Computed values

| Compound | Space group | Case | Method | Remark | Result | experimental value |
|---|---|---|---|---|---|---|
| ordered Hg<sub>0.5</sub>Zn<sub>0.5</sub>S<sub>0.5</sub>Se<sub>0.5</sub> | P3m1 | - | r2SCAN+D4 | - | calculated minimum direct energy gap 0.316 eV | - |
| FeCoB2 | Pmc21 | (010) surface, 11.8 Å film | DFT (LDA) | - | magnetization M 0.35 μ_B/atom | - |
| F<sub>8</sub>Fe<sub>3</sub>Mn | Cmmm | neutral Mn antisite on the Fe site (site 1 of 2), simulation box of 24 atoms | PBEsol+U | not the ground state | total spin magnetic moment of the cell 35 Bohr magnetons; maximum local spin moment 4.705 Bohr magnetons | - |
| AsBaBr(010) surface | Cc | t<sub>film</sub> = 9.8 Å | TPSS | doubtful: the cells may differ in a second way, such as a distortion that only some of them made, so their differences needn't come from the stated change | calculated E<sub>gap</sub> 0.36 eV | - |
| WS2 | P63/mmc | sheet, 1 layer | hybrid DFT (HSE06) | - | electron affinity (EA) 3.66 eV | WS2 (R3m): electron affinity 3.62 eV (film, 1 layer, inverse photoemission with UPS) |
| MoW<sub>5</sub>(010) surface | Cmmm | t<sub>film</sub> = 4.5 Å | rSCAN | - | density of states N(E) averaged over approximately E<sub>F</sub> ± 0.2 eV 0.957 states/eV per atom | - |
| C<sub>3</sub>HfTi<sub>2</sub> | P-3m1 | substitutional Sc on the Hf site, substitution level 1/4 | DFT (PBE) | - | substitution energy 1.10 eV | - |
| CdSnTe<sub>2</sub>(11-20) surface | R-3m | t<sub>film</sub> = 8.9 Å | DFT (LDA) | doubtful: it includes the strain energy of another functional's geometry | surface energy per unit area 0.40 J m-2 | - |
| Ge<sub>2</sub>Sn | P3m1 | neutral Ge antisite on the Sn site (site 2 of 2), simulation box of 24 atoms | r2SCAN+rVV10 | - | density of states N(E) averaged over approximately E<sub>F</sub> ± 0.4 eV 0.059 states/eV per atom | - |
| GaTe | R3m | free-standing 2D crystal, layer count 1 | PBE+D3(BJ) | - | mean nearest-neighbor separation 2.565 Å; distance between the outermost atomic planes 5.021 Å; a 4.074 Å | - |
| Th2S3-type Ti2O3 | Pnma | (001) surface, 16.4 Å film | DFT (PBEsol) | doubtful: it includes the strain energy of another functional's geometry | surface energy per unit area 2.01 J m-2 | - |
| Li<sub>3</sub>Sb(11-20) surface | P6<sub>3</sub>/mmc | t<sub>film</sub> = 4.6 Å | HSE06@PBE | - | calculated E<sub>gap</sub> 1.36 eV | bulk Li3Sb (α, Na3As type, P63/mmc): band gap 1.0 eV (thermal gap, approximate) |
| HgS<sub>3</sub>Sb | P-1 | free-standing 2D crystal, number of layers: 2 | PBE+D3(BJ) | - | energy of cleavage 0.35 J m-2 | - |
| Ge<sub>5</sub>PbSi<sub>4</sub>(100) surface | I-4m2 | t<sub>film</sub> = 6.1 Å | DFT (PBE) | doubtful: the cells may differ in a second way, such as a distortion that only some of them made, so their differences needn't come from the stated change | mean nearest-neighbor separation 2.481 Å; extent of the slab's atomic coordinates along the surface normal 5.139 Å; smallest interatomic separation 2.407 Å | - |
| t-Se | - | neutral Cu interstitial defect, 27-site supercell, all Δμ = 0 relative to the elemental phases | r2SCAN+rVV10 | doubtful: it includes the strain energy of another functional's geometry | formation enthalpy 1.32 eV | - |
| HgP<sub>4</sub> | P2<sub>1</sub>/c | - | HSEsol | - | calculated largest eigenvalue gap in the neighborhood of the Fermi level 1.243 eV; calculated HOMO-LUMO energy gap ΔE<sub>HL</sub> 1.243 eV | - |
| CN<sub>2</sub>Nb<sub>2</sub>V(001) surface | I4/mmm | t<sub>film</sub> = 6.7 Å | DFT (PBE) | - | workfunction 3.01 eV | - |
| CuO<sub>8</sub>ScW<sub>2</sub> | C2/c | - | DFT (PBE) | - | mean atomic volume 11.7 A^3/atom | - |
| C<sub>5</sub>GeSi<sub>6</sub> | Cm | neutral Cu interstitial defect, 24-site supercell, all Δμ = 0 relative to the elemental phases | DFT (PBEsol) | doubtful: it includes the strain energy of another functional's geometry | formation enthalpy 3.07 eV | - |
| As<sub>3</sub>Ca | C2/m | - | DFT (r2SCAN) | - | a 9.111 Å; length of lattice vector b 7.625 Å; lattice parameter c 5.839 Å; crystal density 4.691 g/cm³; mean nearest-neighbor separation 2.582 Å; ∠(a, c) of the conventional cell 112.4 ° | As3Ca (CaP3 type, P-1): density 4.78 g/cm³ (X-ray density, X-ray diffraction) |
| Ag8SO3 | F-43m | - | SevenNet-l3i5 (machine-learned potential) | doubtful: the cell and its end members may not have kept one structure | mixing energy relative to Ag<sub>2</sub>O and Ag<sub>2</sub>S in the Pn-3m structure 54.88 meV atom⁻¹ | - |
| MoN<sub>2</sub>Ti | P-3m1 | neutral Mo vacancy defect, 36-site supercell, all Δμ = 0 relative to the elemental phases | DFT (PBEsol) | - | formation enthalpy 2.73 eV | - |
| ordered Ta<sub>0.25</sub>Nb<sub>0.75</sub>As<sub>0.25</sub>P<sub>0.75</sub> | Pmm2 | - | PET-MAD-S 1.6 (machine-learned potential) | - | formation energy from the elements -1.00 eV atom⁻¹ | - |
| Al<sub>2</sub>CoNi | P2/m | substitutional Zn on the Ni site, substitution level 1/8 | DFT (PBEsol) | - | a 4.179 Å; length of lattice vector b 2.699 Å; lattice parameter c 4.651 Å; mean dopant-site bond length (CN = 12) 2.618 Å; change in average atomic volume 0.944 % | - |
| CGe<sub>3</sub>Si<sub>4</sub> | Cm | neutral Cu interstitial defect, 32-site supercell, all Δμ = 0 relative to the elemental phases | PET-OMat-S (machine-learned potential) | - | formation enthalpy 0.40 eV | - |
| Co<sub>4</sub>LaSc<sub>3</sub>Te<sub>4</sub> | P-43m | - | DFT (PBE) | - | mixing energy relative to ScCoTe and LaCoTe in the F-43m structure 55.91 meV atom⁻¹ | - |
| zinc-blende Si<sub>0.5</sub>Ge<sub>0.5</sub>(110) surface | F-43m | 9.8 Å layer with hydrogen surface passivation | DFT (PBEsol) | - | ionization potential (IP) 4.47 eV | - |
| Au<sub>2</sub>BaO<sub>4</sub>Pb | C2/m | - | DFT (PBE) | - | mean atomic volume 20.2 A^3/atom | - |
| ordered Hf<sub>0.2</sub>Ti<sub>0.8</sub>Se<sub>2</sub> | P-3m1 | substitutional Ta on the Ti site (site 2 of 2), substitution level 1/12 | PBE+D3(BJ) | - | density of states N(E) averaged over approximately E<sub>F</sub> ± 0.4 eV 0.325 states/eV per atom | - |
| AlGe<sub>2</sub>SbTe<sub>5</sub> | P3m1 | substitutional I on the Te site (next to 6 Ge), substitution level 1/20 | DFT (LDA) | doubtful | total spin magnetic moment of the cell 0.004 Bohr magnetons; maximum local spin moment 0.000 Bohr magnetons | - |
| AsBe<sub>6</sub>BiP<sub>2</sub> | Fmm2 | - | DFT (PBE) | - | bulk modulus B 79 GPa | - |
| HfN<sub>5</sub>NbTi<sub>3</sub> | Imm2 | - | DFT (PBEsol) | - | density of states N(E) averaged over approximately E<sub>F</sub> ± 0.4 eV 0.420 states/eV per atom | - |